Simulation summary

Task: estimate the BEEF-vdW result for 2H-NbS2 (ε_biax = -1.2% in the (0001) plane) (remark: without LO-TO splitting).
Answer: highest zone-center phonon 397 cm-1
Experimentally, unstrained NbS2 (3-layer polytype, R3m) has a highest zone-centre phonon of 450 cm⁻¹ (Raman spectroscopy).

Q: What does BEEF-vdW give for tetragonal CaCo2P2 (space group I4/mmm) (remark: without LO-TO splitting)?
A: The highest zone-center phonon is 354 cm-1.

Task: estimate the HSE result for Hf2AlC (space group R-3m) (remark: without LO-TO splitting).
Answer: highest zone-center phonon 614 cm-1

Task: estimate the GGA-PBEsol result for rhombohedral Mg7S2Se3Te2 (space group R3m) (ε_biax = +2% in the (0001) plane) (remark: without LO-TO splitting).
Answer: highest zone-center phonon 374 cm-1

Q: What does r²SCAN give for tetragonal Rb2ZrCl4Br2 (space group I4/m) (remark: without LO-TO splitting)?
A: The highest zone-center phonon is 306 cm-1.

Task: estimate the rev-vdW-DF2 result for rhombohedral InAlS3 (space group R3m) (remark: without LO-TO splitting).
Answer: highest zone-center phonon 493 cm-1

Q: What does r²SCAN give for InGaCdO4 (space group R3m) (on the lattice of InGaZnO4) (remark: without LO-TO splitting)?
A: The highest zone-center phonon is 735 cm-1.

Task: estimate the HISS result for CaRu2SiGe (space group I4mm) (remark: without LO-TO splitting).
Answer: highest zone-center phonon 408 cm-1

Q: What does r²SCAN give for tetragonal Ba2CdTe2F2 (space group P-4m2) (remark: without LO-TO splitting)?
A: The highest zone-center phonon is 254 cm-1.

Task: estimate the HSE result for trigonal SrSnSeO6 (space group P312) (remark: without LO-TO splitting).
Answer: highest zone-center phonon 709 cm-1

Task: estimate the PBEsol+D3(BJ)-ATM result for cubic Mg4TeSe3 (space group Pm-3m) (remark: without LO-TO splitting).
Answer: highest zone-center phonon 295 cm-1

Task: estimate the MACE-MPA-0+D3(BJ) (machine-learned potential) result for LuHOSe (space group P21/m) (remark: without LO-TO splitting).
Answer: highest zone-center phonon 3226 cm-1

Q: What does SevenNet-0 (machine-learned potential) give for rhombohedral CsRhF6 (space group R-3) (remark: without LO-TO splitting)?
A: The highest zone-center phonon is 584 cm-1.

Q: What does GGA-PBEsol give for rhombohedral MgZn2In2O6 (space group R3m) (ε_biax = +2% in the (11-20) plane) (remark: without LO-TO splitting)?
A: The highest zone-center phonon is 705 cm-1.

Q: What does GGA-PBEsol give for tetragonal ZnIn2SnN4 (space group I-4) (remark: without LO-TO splitting)?
A: The highest zone-center phonon is 608 cm-1.

Q: What does LDA+SOC give for CsCl-type PdIn (remark: without LO-TO splitting)?
A: The highest zone-center phonon is 151 cm-1.

Task: estimate the GGA-PBEsol result for rhombohedral LiIrSe2 (space group R-3m) (biaxially strained by +3% in the (11-20) plane, cell otherwise fixed) (remark: without LO-TO splitting).
Answer: highest zone-center phonon 208 cm-1

Q: What does SevenNet-0 (machine-learned potential) give for tetragonal Cs2SnI3Br (space group I4mm) (remark: without LO-TO splitting)?
A: The highest zone-center phonon is 110 cm-1.

Q: What does PET-OMAD-S (machine-learned potential) give for tetragonal Na2HgSiS4 (space group I-42m) (under uniaxial strain of -1.5% in the [110] direction) (remark: without LO-TO splitting)?
A: The highest zone-center phonon is 530 cm-1.

Q: What does GGA-PBEsol give for NaBaSF (space group P4/nmm) (remark: without LO-TO splitting)?
A: The highest zone-center phonon is 318 cm-1.

Task: estimate the r²SCAN result for trigonal Cu3Rh4Ge2 (space group P-3m1) (remark: without LO-TO splitting).
Answer: highest zone-center phonon 250 cm-1

Task: estimate the EAM (force field) result for TaAu (space group P4/nmm) (on the lattice of TaPt) (remark: doubtful: it relaxed to a cell whose proportions differ from the given one's by over 8%; without LO-TO splitting).
Answer: highest zone-center phonon 150 cm-1

Task: estimate the PET-OMat-S+D3(BJ) (machine-learned potential) result for delafossite AgInO2 (under uniaxial strain of -1% in the [11-20] direction) (remark: without LO-TO splitting).
Answer: highest zone-center phonon 584 cm-1
In experiments on unstrained AgInO2 (3-layer polytype, R-3m), the highest zone-centre phonon is 614 cm⁻¹ (powder, Raman).

Task: estimate the GFN1-xTB (tight binding) result for trigonal SnSi3Ge4 (space group P3m1) (pressure: 1.5 GPa) (remark: without LO-TO splitting).
Answer: highest zone-center phonon 429 cm-1